Calculated properties

The neutral Sr self-interstitial (Sr<sub>i</sub>) in Bi<sub>2</sub>InSr (P4/mmm) (32-atom cell, from the pure elements) was studied in WC (remark: doubtful: it includes the strain energy of another functional's geometry), where its E<sub>f</sub> equals -0.71 eV. Within DFT (PBEsol), the Ni<sub>2</sub>Cr (001) surface (I4/mmm) (10.7 Å film) is found to have a γ<sub>surf</sub> of 2.58 J/m². Within rVV10, a neutral O interstitial in In4TeSe2S (Pm) (32-atom cell) is found to have a calculated HOMO-LUMO gap of 0.000 eV. Sb<sub>2</sub>Te<sub>2</sub>Se<sub>3</sub> (C2/m) was studied in HSE06+D3(BJ), where its calculated bandgap energy equals 0.51 eV. A (001) film of HfVO4 (about 10 Å thick ({110} on the underlying tetragonal axes), with Se for the outermost O) was studied in PBEsol+DMFT, where its max. long-lived d moment (PM state) equals 1.908 μB and its max. d-shell μ<sub>inst</sub> equals 2.144 μB. Within DFT (r2SCAN), Hg substituting for Zn in CaMgZn2Al2 (P-3m1) (1 in 12) is found to have a ΔE<sub>sub</sub> of -0.14 eV. Within DFT (LDA), the SnBaS<sub>3</sub> (010) surface (Pnma) (7.9 Å film) (remark: doubtful: it includes the strain energy of another functional's geometry) is found to have a γ<sub>surf</sub> of 0.67 J/m². Within DFT (LDA), Zn<sub>2</sub>PN<sub>3</sub> (Cmc2<sub>1</sub>) is found to have a calculated widest DOS gap near the Fermi level E<sub>F</sub> of 3.015 eV and a calculated HOMO-LUMO gap of 3.015 eV. When it is measured, the band gap is 3.8 eV (powder, 295 K, diffuse reflectance). Within DFT (LDA), the RuWO<sub>4</sub> (100) surface (Cmmm) (10.2 Å film) is found to have a calculated bandgap energy of 0.00 eV. FeNb<sub>2</sub> (I4/mmm) was studied in N12, where its DOS within ~0.2 eV of E<sub>F</sub> equals 0.898 states/eV per atom, its ⟨v<sub>F</sub>⟩ equals 3.375 10⁵ m/s, its near-E<sub>F</sub> spin polarization equals 38.84 % and its maximum site-projected spin moment equals 1.198 μB. A Ta substitutional on Ti (TaTi) in Pt<sub>4</sub>Ti<sub>2</sub>HfSb<sub>4</sub> (I-42m) (1 in 8) was studied in DFT (r2SCAN), where its a-axis length equals 6.274 angstrom, its c-axis length equals 12.29 angstrom, its average distance from the impurity site to the 4 nearest atoms equals 2.629 angstrom and its change in average atomic volume equals 0.359 %. Within r2SCAN+rVV10, Te substituting for Se (site 2 of 5) in TaSn4Se10 (P-3m1) (1 in 30) is found to have a ΔE<sub>sub</sub> of 0.65 eV. Within optB88-vdW, a Ta substitutional on Y (TaY) in AlY<sub>3</sub>O (Pm-3m) (1 in 24) (remark: doubtful: it includes the strain energy of another functional's geometry) is found to have a ΔE<sub>sub</sub> of 2.24 eV. CoZr<sub>2</sub>Ge (Pmc2<sub>1</sub>) was studied in DFT (r2SCAN), where its atomic volume equals 17.7 Å³ per atom. The neutral Ti vacancy (VTi) (6-fold site) in Ti<sub>4</sub>C<sub>3</sub>Bi (R-3m) (32-atom cell) was studied in hybrid DFT (HSE06), where its DOS within ~0.4 eV of E<sub>F</sub> equals 0.386 states/eV per atom. Nb<sub>2</sub>AgCuCs<sub>4</sub>S<sub>8</sub> (F222) was studied in hybrid DFT (HSE06), where its mixing energy relative to Cs<sub>2</sub>AgNbS<sub>4</sub> and Cs<sub>2</sub>CuNbS<sub>4</sub> in the Fddd structure equals 6.010 meV/atom. Within AM05, AlGa<sub>2</sub>Ni<sub>3</sub> (P-3m1) is found to have a DOS within ~0.4 eV of E<sub>F</sub> of 0.449 states/eV per atom. Within hybrid DFT (HSE06), a neutral Te-on-Cd antisite defect (TeCd) (next to 1 Se and 3 Te) in Cd<sub>2</sub>Mg<sub>2</sub>Se<sub>3</sub>Te (R3m) (32-atom cell) is found to have a calculated widest DOS gap near the Fermi level E<sub>F</sub> of 1.238 eV and a calculated HOMO-LUMO gap of 1.238 eV. Within HSE12, an isolated sheet of Ge<sub>2</sub>STe (remark: doubtful) is found to have an electron affinity χ of 3.30 eV. Within DFT (r2SCAN), the CrInO<sub>3</sub> (0001) surface (R-3) (9.4 Å film) is found to have an electron affinity χ of 3.31 eV. Within hybrid DFT (HSE06), PdY<sub>2</sub>As<sub>2</sub> (P6<sub>3</sub>mc) is found to have a DOS within ~0.4 eV of E<sub>F</sub> of 0.123 states/eV per atom. Within TM, the GaPdCaSr (110) surface (Amm2) (10.7 Å film) is found to have a calculated bandgap energy of 0.00 eV. Within r2SCAN+D3(BJ), the (11-20) surface of MgYCuP2 (P3m1) (8.0 Å film) is found to have an electron affinity χ of 3.02 eV. Within DFT (PBEsol), Al substituting for In in wurtzite InAs (P63mc) (1 in 18) is found to have a ΔE<sub>sub</sub> of -0.40 eV. A Cr substitutional on Cu (CrCu) (site 1 of 2) in kesterite-type SnZnCu<sub>2</sub>Se<sub>4</sub> (1 in 8) was studied in DFT (r2SCAN), where its a-axis length equals 5.725 angstrom, its c-axis length equals 11.46 angstrom, its average distance from the impurity site to the 4 nearest atoms equals 2.531 angstrom and its change in average atomic volume equals 1.506 %. the CoZrGe (010) surface (Pnma) (3.9 Å film) was studied in hybrid DFT (HSE06) (remark: doubtful), where its electron affinity χ equals 4.14 eV. Within DFT (r2SCAN), a neutral Co vacancy (6-fold site) in HfCoAl (P31m) (27-atom cell, from the pure elements) is found to have an E<sub>f</sub> of 0.67 eV. The (100) surface of YbCuAs2 (P4/nmm) (3.9 Å film) was studied in r2SCAN+SOC, where its calculated bandgap energy equals 0.00 eV. LaMoN3 (P21/m) was studied in WC, where its calculated bandgap energy equals 1.29 eV. AuY (P2<sub>1</sub>/m) was studied in DFT (PBEsol), where its DOS within ~0.4 eV of E<sub>F</sub> equals 0.708 states/eV per atom. Within DFT (r2SCAN), GaAuTe<sub>2</sub> (I-42d) is found to have a C44 of 28.53 GPa, a Hill-averaged Poisson ratio of 0.324, a polycrystalline longitudinal sound velocity of 3.385 km s⁻¹, a shear sound speed (polycrystalline) of 1.726 km s⁻¹ and a Debye characteristic temperature from elastic data of 185.2 K. Within hybrid DFT (HSE06), the Sr<sub>2</sub>OTe (110) surface (Cmcm) (16.2 Å film) is found to have an average nearest-neighbour interatomic distance of 2.557 angstrom, a film thickness (nucleus to nucleus) of 15.46 angstrom and a minimum atomic pair distance r<sub>min</sub> of 2.221 angstrom.